Al3NP2 [Imm2], at 20 GPa by PBEsol → min. optical phonon freq. at Γ (imag. as negative) 98.41 1/cm
ScNi4Cu [F-43m], at 6 GPa by MACE-MPA-0 (machine-learned potential) → min. optical phonon freq. at Γ (imag. as negative) 105.4 1/cm
Pd3FeAg2 [#123] by HSE06 → min. optical phonon freq. at Γ (imag. as negative) 71.54 1/cm
C5Si3 [#38] by PBEsol → min. optical phonon freq. at Γ (imag. as negative) 89.78 1/cm
NiAlH6 [R-3] by r2SCAN → min. optical phonon freq. at Γ (imag. as negative) 193.9 1/cm
anticotunnite Li2O, +2.4% biaxial strain in the (001) plane by r2SCAN+D3(BJ)-ATM → min. optical phonon freq. at Γ (imag. as negative) 162.8 1/cm, average high-frequency dielectric constant 2.870, n∞ (orientational average) 1.694 [experiment: unstrained Li2O (Fm-3m): electronic permittivity = 2.68 (infrared reflectivity); unstrained Li2O (cubic, Fm-3m): refractive index = 1.644 (at 589 nm, 298 K)]
CaPb2SnTe4 [#123] by r2SCAN → min. optical phonon freq. at Γ (imag. as negative) -42.74 1/cm
MgPtCuGa [#216] by PBEsol → min. optical phonon freq. at Γ (imag. as negative) 94.07 1/cm
Sc2ZrO [P63/mmc] by SevenNet-0 (machine-learned potential) (remark: doubtful: it relaxed to a cell whose proportions differ from the given one's by over 8%) → min. optical phonon freq. at Γ (imag. as negative) -316.4 1/cm
F [#166], at 6 GPa by r2SCAN+D3(BJ) → min. optical phonon freq. at Γ (imag. as negative) -43.68 1/cm
Si2SnGe [Cc], -1% uniaxial strain along [001] by GFN1-xTB (tight binding) → min. optical phonon freq. at Γ (imag. as negative) 40.91 1/cm
AgGaSeTe [Cc] by PBEsol → min. optical phonon freq. at Γ (imag. as negative) 28.93 1/cm